MgZnGa (#216); r2SCAN; resistivity at 300 K: 7.4 μΩ cm
Mg2ScAu (P4mm); r2SCAN; resistivity at 300 K: 17.2 μΩ cm
BaIrRhB₂ (#119); r2SCAN; resistivity at 300 K: 33.2 μΩ cm
SrAu₂MgGe (#44); r2SCAN; resistivity at 300 K: 26.4 μΩ cm
IrPt7 (Fm-3m); r2SCAN; resistivity at 300 K: 14.8 μΩ cm
CuAl₅ (#164); PBEsol; resistivity at 300 K: 6.5 μΩ cm
Hf₄NiGe (#97); PBEsol (remark: doubtful); resistivity at 300 K: 110.7 μΩ cm
face-centered cubic Au, +1.5% uniaxial strain along [111]; PBEsol; resistivity at 300 K: 2.4 μΩ cm [experiment: unstrained Au (Fm-3m): resistivity 2.19 μΩ cm (annealed)]
ScRhAu₂ (#123); PBEsol; resistivity at 300 K: 17.3 μΩ cm
MAX-phase Mo₂GaC; r2SCAN; resistivity at 300 K: 32.2 μΩ cm
ZrCu₂Ga (#194); r2SCAN; resistivity at 300 K: 36.5 μΩ cm
Ta2AuAl (Cmm2), on the lattice of Ta2AuZn; r2SCAN; resistivity at 300 K: 25.7 μΩ cm
SrCaAg2 (P4/mmm); r2SCAN; resistivity at 300 K: 14.7 μΩ cm
Ta₃MoSnP₃ (#38), on the lattice of Ta3MoAsP3; PBEsol; resistivity at 300 K: 71.5 μΩ cm
YPt (#63); PBEsol; resistivity at 300 K: 14.8 μΩ cm
Nb3Sb (Pm-3n), +2.4% biaxial strain in the (110) plane; PBEsol; resistivity at 300 K: 72.1 μΩ cm [experiment: unstrained Nb3Sb (Pm-3n): resistivity 72 μΩ cm (single crystal, 300 K, four-probe ac)]
LaAg₃In₂ (#65); r2SCAN; resistivity at 300 K: 21.0 μΩ cm
Rh₃Zn₂In (#123); r2SCAN; resistivity at 300 K: 4.3 μΩ cm
Ti₃Ta₃Al₂C₄ (#156); r2SCAN; resistivity at 300 K: 34.3 μΩ cm
In₂NAs (#156), +1.5% biaxial strain in the (10-10) plane; PBEsol; resistivity at 300 K: 58.4 μΩ cm
V₃Re₅ (#123); r2SCAN; resistivity at 300 K: 17.9 μΩ cm
PtCu₂In (#119); r2SCAN; resistivity at 300 K: 7.1 μΩ cm
HfTiWPd (#99), on the lattice of HfTiNbPd; r2SCAN; resistivity at 300 K: 20.4 μΩ cm
Ti₂RhSi₂ (#127); PBEsol (remark: doubtful); resistivity at 300 K: 82.8 μΩ cm